When Ag2SrF4 (P4/nmm) is calculated with r2SCAN+rVV10, the shear modulus is 15 GPa and the Young's modulus is 42 GPa.

When MnFe6In5O18 (Pnnm) is calculated with r2SCAN+U+rVV10, the shear modulus is 72 GPa and the Young's modulus is 191 GPa.

When NbMoO4 (Pca21) is calculated with r2SCAN+U, the shear modulus is 65 GPa and the Young's modulus is 172 GPa.

When Ir3NiU2 (P6_3/mmc) is calculated with r2SCAN, the shear modulus is 61 GPa and the Young's modulus is 167 GPa.

When ZrLuO3F (P2_1) is calculated with r2SCAN, the shear modulus is 86 GPa and the Young's modulus is 223 GPa.

When Sb4Te2S (R-3m) is calculated with r2SCAN+rVV10, the shear modulus is 20 GPa and the Young's modulus is 49 GPa.

When AgCo2Ti5C5 (Pmma) is calculated with PBEsol, the shear modulus is 128 GPa and the Young's modulus is 320 GPa.

We ran r2SCAN on Mn5TeCl9 (P2_12_12) and found that its shear modulus is 20 GPa and its Young's modulus is 52 GPa.

When orthorhombic cobalt ditelluride (Pnnm) is calculated with r2SCAN+D4, the shear modulus is 47 GPa and the Young's modulus is 118 GPa.

When Ir2Sc (P6_3/mmc) is calculated with r2SCAN, the shear modulus is 84 GPa and the Young's modulus is 226 GPa.

We ran r2SCAN on VSrO3 (P6_3/mmc) and found that its shear modulus is 67 GPa and its Young's modulus is 174 GPa. As measured, VSrO3 (Pm-3m) has a shear modulus of 90 GPa and a Young's modulus of 224 GPa.

We ran r2SCAN on YPd4Ga3 (R3) and found that its shear modulus is 33 GPa and its Young's modulus is 92 GPa.